Computed values

## AlBN₂ in Pmc2₁, uniaxial strain ε = +2% along [100]
GGA-PBEsol results
remark: without LO-TO splitting
highest Γ-point phonon frequency: 1009 1/cm

## rhombohedral MoS₂, biaxial ε_∥ = -0.75%, (0001) plane
PBE+D3(BJ) results
remark: without LO-TO splitting
highest Γ-point phonon frequency: 466 1/cm
experimental value: unstrained MoS2 (P63/mmc): highest zone-centre phonon = 470 cm⁻¹ (300 K, infrared reflectivity)

## Cd₂SSe in P4/mmm
PET-OMat-S (machine-learned potential) results
remark: without LO-TO splitting
highest Γ-point phonon frequency: 188 1/cm

## BaTiCO in P3m1
GGA-PBEsol results
remark: without LO-TO splitting
highest Γ-point phonon frequency: 636 1/cm

## Al₂TeSe, nanosheet, using the Ga₂TeSe cell parameters
CHGNet 0.3.0+D3(BJ) (machine-learned potential) results
remark: without LO-TO splitting
highest Γ-point phonon frequency: 398 1/cm

## CsAu₃O₂ in P3̄m1, biaxial ε_∥ = -2.25%, (101̄0) plane
GGA-PBE results
remark: without LO-TO splitting
highest Γ-point phonon frequency: 537 1/cm

## HfTi₂NbSi₈ in Amm2
SevenNet-l3i5 (machine-learned potential) results
remark: without LO-TO splitting
highest Γ-point phonon frequency: 392 1/cm

## SrGeO₃ in R32, at 20 gigapascals
MACE-MPA-0 (machine-learned potential) results
remark: without LO-TO splitting
highest Γ-point phonon frequency: 805 1/cm